Computed values

Task: estimate the PBE result for AuIn₄ in Ccce (-0.75% biaxial strain in the (001) plane).
Answer: cell length a 6.379 Å, lattice constant b 12.29 Å, cell parameter along the c axis 6.586 Å, calculated density 8.439 g/cm³, mean distance to the closest neighbouring atom 2.896 Å and shortest Au nearest-neighbour distance 2.896 Å

Task: estimate the PBE result for SrPbSn₂O₆ in I-42m.
Answer: cell length a 5.756 Å, cell parameter along the c axis 8.379 Å, calculated density 7.517 g/cm³, mean distance to the closest neighbouring atom 2.195 Å, shortest O nearest-neighbour distance 2.084 Å and distance from oxygen to the furthest atom in its first coordination sphere 2.095 Å

As measured, CsPbI3 (Pm-3m) has a = 6.289 Å (cubic perovskite).
Q: What does PBE give for alpha-CsPbI₃?
A: The cell length a is 6.408 Å, the calculated density is 4.550 g/cm³ and the mean distance to the closest neighbouring atom is 3.469 Å.

Task: estimate the PBE result for InGaN2 in P-4m2.
Answer: cell length a 3.380 Å, cell parameter along the c axis 4.843 Å, calculated density 6.380 g/cm³, mean distance to the closest neighbouring atom 2.041 Å, shortest Ga nearest-neighbour distance 1.999 Å and distance from gallium to the furthest atom in its first coordination sphere 1.999 Å

Task: estimate the PBE result for SiSn in R3m.
Answer: cell length a 4.273 Å, cell parameter along the c axis 52.91 Å, calculated density 4.370 g/cm³, mean distance to the closest neighbouring atom 2.559 Å, shortest Sn nearest-neighbour distance 2.604 Å and distance from tin to the furthest atom in its first coordination sphere 2.878 Å

Q: What does PBE give for LaCuNCl in R3m (at 3 GPa)?
A: The cell length a is 3.940 Å, the cell parameter along the c axis is 20.00 Å, the calculated density is 4.667 g/cm³, the mean distance to the closest neighbouring atom is 2.032 Å, the shortest La nearest-neighbour distance is 2.369 Å and the distance from lanthanum to the furthest atom in its first coordination sphere is 2.369 Å.

Experiment gives FeB (Pnma) a = 5.51, b = 2.95, c = 4.06 Å (powder, room-temperature XRD, on the paper's own axes). Experiment gives unstrained FeB (Pnma) a density of 6.75 g/cm³.
Q: What does PBEsol give for FeB in Pnma (+1% biaxial strain in the (010) plane)?
A: The cell length a is 5.373 Å, the lattice constant b is 2.907 Å, the cell parameter along the c axis is 3.998 Å, the calculated density is 7.091 g/cm³, the mean distance to the closest neighbouring atom is 1.951 Å and the shortest Fe nearest-neighbour distance is 2.118 Å.

Task: estimate the PBE result for EuSrO₂ in P2/m (+2.4% uniaxial strain along [001]).
Answer: cell length a 6.268 Å, lattice constant b 3.603 Å, cell parameter along the c axis 9.094 Å, calculated density 6.587 g/cm³, mean distance to the closest neighbouring atom 2.556 Å and shortest O nearest-neighbour distance 2.540 Å